[r²SCAN] NASICON-type lithium titanium phosphate: highest phonon frequency = 1254 cm-1, highest longitudinal phonon frequency at gamma = 1254 cm-1, mean phonon frequency = 492 cm-1, Debye temperature of the mean phonon frequency = 944 K, widest phonon gap = 285 cm-1, zero point energy = 91.6 meV/atom
[r2SCAN+rVV10] alpha-arsenic telluride [C2/m, monoclinic]: highest phonon frequency = 208 cm-1, mean phonon frequency = 108 cm-1, Debye temperature of the mean phonon frequency = 208 K, widest phonon gap = 0 cm-1, zero point energy = 20.2 meV/atom, isochoric specific heat at 298 K = 0.228 J/(g K); vs experimental value: Debye temperature = 179 K (polycrystal, calorimetric, low-temperature specific heat)
[r2SCAN+rVV10] Cu2Ca3O4Br2 [I4/mmm, tetragonal]: highest phonon frequency = 663 cm-1, highest longitudinal phonon frequency at gamma = 663 cm-1, mean phonon frequency = 253 cm-1, Debye temperature of the mean phonon frequency = 486 K, widest phonon gap = 0 cm-1, zero point energy = 47.1 meV/atom
[r2SCAN+rVV10] NaCl-type magnesium telluride: highest phonon frequency = 286 cm-1, highest longitudinal phonon frequency at gamma = 258 cm-1, mean phonon frequency = 132 cm-1, Debye temperature of the mean phonon frequency = 254 K, widest phonon gap = 25 cm-1, zero point energy = 24.6 meV/atom; vs experimental value: MgTe (phase not stated): zone-centre LO phonon = 292 cm⁻¹ (300 K, Raman spectroscopy)
[r2SCAN+rVV10] Re2O13S2 [Pba2, orthorhombic]: highest phonon frequency = 1406 cm-1, highest longitudinal phonon frequency at gamma = 1406 cm-1, mean phonon frequency = 497 cm-1, Debye temperature of the mean phonon frequency = 954 K, widest phonon gap = 205 cm-1, zero point energy = 92.5 meV/atom
[r2SCAN+rVV10] C3H4CuN3S [P21/c, monoclinic]: highest phonon frequency = 3259 cm-1, mean phonon frequency = 986 cm-1, Debye temperature of the mean phonon frequency = 1891 K, widest phonon gap = 1480 cm-1, zero point energy = 183.3 meV/atom, isochoric specific heat at 298 K = 0.755 J/(g K)
[r²SCAN] anticotunnite lithium oxide: highest phonon frequency = 747 cm-1, highest longitudinal phonon frequency at gamma = 747 cm-1, mean phonon frequency = 422 cm-1, Debye temperature of the mean phonon frequency = 809 K, widest phonon gap = 0 cm-1, zero point energy = 78.4 meV/atom
[r2SCAN+rVV10] SnIn2S [I-42d, tetragonal] (remark: may be too low, without LO-TO splitting): highest phonon frequency = 251 cm-1
[r2SCAN+rVV10] gallium germanium telluride (GaGeTe) [R-3m, rhombohedral]: highest phonon frequency = 297 cm-1, mean phonon frequency = 154 cm-1, Debye temperature of the mean phonon frequency = 295 K, widest phonon gap = 24 cm-1, zero point energy = 28.6 meV/atom, isochoric specific heat at 298 K = 0.262 J/(g K)
[r²SCAN] ordered Ba0.5Sr0.5MgF4 [I-4, tetragonal]: highest phonon frequency = 599 cm-1, highest longitudinal phonon frequency at gamma = 599 cm-1, mean phonon frequency = 249 cm-1, Debye temperature of the mean phonon frequency = 477 K, widest phonon gap = 100 cm-1, zero point energy = 46.3 meV/atom
[r²SCAN] FeScGe [P-62m, hexagonal] (remark: may be too low, without LO-TO splitting): highest phonon frequency = 311 cm-1
[r²SCAN] HfAlCuS4 [Imma, orthorhombic]: highest phonon frequency = 419 cm-1, highest longitudinal phonon frequency at gamma = 417 cm-1, mean phonon frequency = 222 cm-1, Debye temperature of the mean phonon frequency = 425 K, widest phonon gap = 0 cm-1, zero point energy = 41.2 meV/atom